Calculated properties

In₂Ga₂N₃As(11-20) slab (space group P3m1), 5.3 Å film by hybrid DFT (HSE06) -> calculated band gap 1.1 eV
Ta4IrCo (space group P4/mcc), (101) surface, 9.8 Å film by HISS -> calculated band gap 0.0 eV
AgAuB₂O₄ (space group C2) by r2SCAN+D3(BJ) -> calculated band gap 2.2 eV
PtAg₂Cu₃(11-20) slab (space group R3m), 5.4 Å film by hybrid DFT (HSE06) -> calculated band gap 0.0 eV
Fe₃Al₄ (space group I4/mmm) by hybrid DFT (HSE06) -> calculated band gap 0.0 eV
MgPd₅Al₄(110) slab (space group P4/mmm), 6.4 Å film by HSEsol -> calculated band gap 0.0 eV
La₈Ag₂Al(110) slab (space group C2/m), 14.8 Å film by r2SCAN+SOC -> calculated band gap 0.0 eV
Ru₃Ga₂Al(100) slab (space group Cmmm), 6.3 Å film by hybrid DFT (HSE06) -> calculated band gap 0.0 eV
SrRuGe₃(100) slab (space group I4mm), 8.9 Å film by r2SCAN+SOC -> calculated band gap 0.0 eV
MgBe₂N₂(10-11) slab (space group P-3m1), 11.4 Å film by HISS -> calculated band gap 4.1 eV
YLuCu2C2 (space group Fmmm) by DFT (r2SCAN) -> calculated band gap 0.0 eV
Be₂Re, (10-10)-oriented slab, about 11 Å thick by DFT-PBEsol -> calculated band gap 0.0 eV
Sc₃Ru₂Ir, (10-10)-oriented slab, about 8 Å thick ({211} on the underlying cubic axes) by DFT-PBEsol -> calculated band gap 0.0 eV
AgBO2 (space group I-42d) by hybrid DFT (HSE06) -> calculated band gap 2.9 eV
H₂Cd₂O₃ (space group P-3m1) by GW (G0W0 from PBE) -> calculated band gap 1.8 eV
Ca₄Zn₂Al(0001) slab (space group R-3m), 8.4 Å film by DFT (LDA) -> calculated band gap 0.0 eV
Nb, (001)-oriented slab, about 14 Å thick by HSE12 -> calculated band gap 0.0 eV
Sc₅PS₄ (space group Immm) by DFT (r2SCAN) -> calculated band gap 0.0 eV
CrV₂MoN₄ (space group P3m1) by DFT (r2SCAN) -> calculated band gap 0.0 eV
Pt₆Ni₂Al, (001)-oriented slab, about 8 Å thick (on the ordered crystal's own axes) by hybrid DFT (HSE06) -> calculated band gap 0.0 eV
Hf3Ru2Ni (space group P4/mmm), (110) surface, 6.8 Å film by hybrid DFT (HSE06) -> calculated band gap 0.0 eV
Ca₂BN₂Cl(001) slab (space group Pnma), 13.4 Å film by hybrid DFT (HSE06) -> calculated band gap 0.7 eV; vs experiment: bulk Ca2BN2Cl (Pnma): band gap 3.99 eV (powder, diffuse reflectance)
Sc₃GaAlN₅(010) slab (space group Imm2), 6.6 Å film by hybrid DFT (HSE06) -> calculated band gap 2.0 eV
ScAgF4 (space group P21/c) by hybrid DFT (HSE06) -> calculated band gap 4.2 eV